DFT results

At the HSE06 level, PbSiAs₂ in No. 160 shows a theoretical band-gap energy of 0.4 eV. At the HSE06@PBE level, HfSn3O8 in Cmmm shows a theoretical band-gap energy of 3.3 eV. At the PBE level, Sc₂NbVAl₄Sb₄ in No. 21 ((010) in-plane biaxial strain of +0.8%) shows a theoretical band-gap energy of 0.0 eV. At the HSE06 level, La₂NiZnO₆ in No. 148 shows a theoretical band-gap energy of 2.3 eV. According to rev-vdW-DF2, YScNb2O8 in P2 (+1.5% biaxial strain in the (001) plane) has a theoretical band-gap energy of 3.4 eV. At the HSE06 level, sulvanite-type Cu3TaSe4 in P-43m shows a theoretical band-gap energy of 2.6 eV. When it is measured, the band gap is 2.36 eV (powder, optical measurement). According to PBE, 18R-zinc(II) sulfide (initial space group R3m, form 1) has a theoretical band-gap energy of 2.0 eV. In the lab, ZnS (sphalerite, F-43m) shows a band gap of 3.6 eV. At the LDA level, RbKAl₂F₈ in No. 65 shows a theoretical band-gap energy of 7.2 eV. According to HSE06@PBE, CsRbFCl in No. 99 (ε_[110] = +1%, uniaxial) has a theoretical band-gap energy of 6.2 eV. According to PBEsol, CuPt-ordered In₀.₅Ga₀.₅P in No. 160 ((0001) in-plane biaxial strain of +1%) has a theoretical band-gap energy of 0.4 eV. When unstrained In0.5Ga0.5P (CuPt-ordered, R3m) is measured, the band gap is 1.85 eV (298 K, ordered alloy, smallest gap observed). At the GW (G0W0@PBE) level, ordered Ga₀.₅Al₀.₅N in No. 123 (ε_[001] = -2%, uniaxial) shows a theoretical band-gap energy of 1.8 eV. At the PBE level, Be₁₂Pt in No. 139 (uniaxial strain ∥ [001]: +2.25%, transverse dimensions constant) shows a theoretical band-gap energy of 0.0 eV. At the PBE+SOC level, rosiaite-type lead metaantimonate ((112̄0) in-plane biaxial strain of +0.5%) shows a theoretical band-gap energy of 1.9 eV. In the lab, unstrained PbSb2O6 (P-31m) shows a band gap of 3.54 eV (powder, UV-vis diffuse reflectance). According to PBE, Li₈PbO₆ (octalithium plumbate) in No. 148 has a theoretical band-gap energy of 2.3 eV. According to GW (G0W0@PBE), La₂SSe₂ in No. 187 has a theoretical band-gap energy of 2.0 eV. According to HSE06@PBE, Cd2SeTe in P3m1 has a theoretical band-gap energy of 0.9 eV. At the rev-vdW-DF2 level, PbSn₂O₃ in No. 129 shows a theoretical band-gap energy of 0.4 eV. At the HSE06 level, Ni₂BiBr in No. 187 (at 10 GPa) shows a theoretical band-gap energy of 0.0 eV. According to HSE06@PBE, NaLaSn₂O₆ in No. 225 (at 12 GPa) has a theoretical band-gap energy of 4.0 eV. According to PBE, ordered Hf₀.₂₅Ti₀.₇₅Si₂ in No. 21 ((001) plane strained biaxially by +2%, remaining dimensions unchanged) has a theoretical band-gap energy of 0.0 eV. At the r2SCAN level, SnCuSi₂O₆ in No. 15 shows a theoretical band-gap energy of 0.5 eV. At the LDA level, ordered ZrSe₁.₅Te₀.₅ in No. 8 ((100) in-plane biaxial strain of +1%) shows a theoretical band-gap energy of 0.0 eV. At the PBEsol level, W3VS7Se in P3m1 (+2% biaxial strain in the (0001) plane) shows a theoretical band-gap energy of 0.0 eV. At the rev-vdW-DF2 level, SbSBr (antimony sulfide bromide) in No. 62 shows a theoretical band-gap energy of 1.6 eV. In the lab, it shows a band gap of 2.22 eV. According to GW (G0W0@PBE), M'-yttrium orthotantalate in No. 13 has a theoretical band-gap energy of 5.7 eV. Measurements on it find an optical gap of 5.1 eV (at an unstated temperature, from absorption and luminescence, on a powder). At the HSEsol level, rutile hafnium dioxide (uniaxial strain ∥ [100]: +3.6%, transverse dimensions constant) shows a theoretical band-gap energy of 5.4 eV. Experimentally, unstrained HfO2 (phase not stated) has a band gap of 5.65 eV (indirect). At the LDA level, PtSTe in Cm (+3% uniaxial strain along [010], other dimensions held) shows a theoretical band-gap energy of 0.0 eV. At the PBE level, CoCuAl₂ in No. 225 shows a theoretical band-gap energy of 0.0 eV. At the PBE+D3(BJ) level, AgCl in Pm-3m shows a theoretical band-gap energy of 0.6 eV. When AgCl (Fm-3m) is measured, the band gap is 3.25 eV (indirect). At the vdW-DF-cx level, WMoS₂Se₂ in No. 156 shows a theoretical band-gap energy of 0.7 eV. When WMoS2Se2 (alloy, P63/mmc) is measured, the optical gap is 1.74 eV (nanostructure, UV-Vis absorbance). According to rev-vdW-DF2, B₂NP in No. 160 (ε_[0001] = +2.4%, uniaxial) has a theoretical band-gap energy of 0.3 eV. At the r2SCAN level, HfTi₂TaSi₄ in No. 47 (at 4 GPa) shows a theoretical band-gap energy of 0.0 eV.